Simulation summary

[DFT (r2SCAN)] LaMo₂Ga₂C [#123], in the unit cell of LaMo₂Si₂C: density of states within about 0.2 eV of the Fermi level = 0.489 states/eV per atom
[BEEF-vdW] SrCa3S4 [P4/mmm], -1.5% uniaxial strain along [110]: volume = 25 Å³/atom
[DFT (PBEsol)] Sr6SSe3Te2 [C2/m] (remark: doubtful): electron effective mass = 0.36 m_e
[PET-OMat-S (machine-learned potential)] ordered HfGeSe₀.₇₅S₀.₂₅ [#107]: shear modulus (Hill average) = 70.50 GPa, Young's modulus (Hill average) = 174.6 GPa, highest zone-centre vibration of the computed cell = 250.9 cm⁻¹, energy of mixing from HfGeSe and HfGeS in the P4/nmm structure = 9.367 meV/atom, Poisson's ratio (Hill average) = 0.238, longitudinal speed of sound in a polycrystal = 4.660 km/s
[DFT (r2SCAN)] ordered Sn₀.₁₂₅Ge₀.₁₂₅Si₀.₇₅ [#111], (001) biaxial strain, ε = -1.2% (remark: without LO-TO splitting): highest zone-center phonon = 483 cm-1
[PET-OMat-S (machine-learned potential)] MgGa₂Se₂STe [#1]: transverse speed of sound in a polycrystal = 2.066 km/s, elastic Debye temperature = 227.0 K
[DFT (PBEsol)] Y₅RuAl₄ [#123]: density of states within about 0.2 eV of the Fermi level = 0.353 states/eV per atom, shear modulus (Hill average) = 43.93 GPa, Young's modulus (Hill average) = 110.7 GPa, elastic constant C11 = 120.7 GPa, elastic constant C12 = 56.53 GPa, elastic constant C13 = 62.04 GPa
[PET-MAD-S 1.6 (machine-learned potential)] PbGe2SSe2 [P-3m1]: volume = 24 Å³/atom
[DD-PBE0] gallium tantalate (GaTaO₄) [#12]: calculated smallest direct gap = 6.883 eV
[DFT (r2SCAN)] ordered AlP₀.₅Sb₀.₅ [#160], under 3 GPa pressure: change in volume = -3.957 %
[SevenNet-0 (machine-learned potential)] potassium peroxydicarbonate (KCO₃) [#167] (remark: without LO-TO splitting): highest zone-center phonon = 1364 cm-1
[DSH] Rb₂LiYI₆ [#225]: calculated smallest direct gap = 5.341 eV
[HISS] Mg₃InN₃ [#123]: bulk modulus = 107 GPa
[DFT (r2SCAN)] AgIn₂Ga₃S₄Se₄ [#3]: volume = 25 Å³/atom
[DFT (PBEsol)] Ba4Zn2AsP3 [Cm]: bulk modulus = 45 GPa
[DFT (r2SCAN)] Ti₄GaO₂S [#187]: calculated band gap = 0.0 eV
[r²SCAN+rVV10] Mo₂CrS₂Se₄ [#156], -3% equibiaxial strain in (0001), other strain components zero (remark: not the ground state; doubtful): energy relative to the unstrained cell = 26.93 meV/atom, mean in-plane stress, positive in tension = -7.822 GPa
[DFT-LDA] CaGaAlSe2S2 [P21], -0.8% biaxial strain in the (010) plane: volume = 23 Å³/atom
[DFT (PBEsol)] MgBeSe₂ [#122]: hole mass (harmonic mean over directions) = 0.471 m_e, shear modulus (Hill average) = 26.93 GPa, Young's modulus (Hill average) = 70.51 GPa, elastic constant C11 = 93.78 GPa, elastic constant C12 = 48.41 GPa
[DFT (r2SCAN)] Rb₂CdF₂I₂ [#139], (001) biaxial strain, ε = -0.5%: energy relative to the unstrained cell = 0.302 meV/atom, mean in-plane stress, positive in tension = -0.341 GPa
[DFT (r2SCAN)] ordered Ga₀.₇₅Al₀.₂₅Sb [#215], under 4 GPa pressure (remark: doubtful: the differences between the cells may be largely numerical noise or rounding): lowest optical phonon at the zone centre (negative if imaginary) = 46.51 cm⁻¹
[PBEsol+D3(BJ)-ATM] Cu₂ZnBr₄ [#111] (remark: doubtful): static dielectric constant = 7
[DFT (PBEsol)] Li2O [Fm-3m], +2.4% biaxial strain in the (110) plane, other dimensions held: lowest optical phonon at the zone centre (negative if imaginary) = 383.4 cm⁻¹, mean electronic relative permittivity = 2.960, long-wavelength refractive index (mean over directions) = 1.720 [measured: unstrained Li2O (Fm-3m): electronic permittivity = 2.68 (infrared reflectivity), refractive index = 1.644 (at 589.3 nm, 293 K)]
[AM05+U+SOC] NiC₂N₂SeS [#8] (remark: doubtful): electron effective mass = 1.58 m_e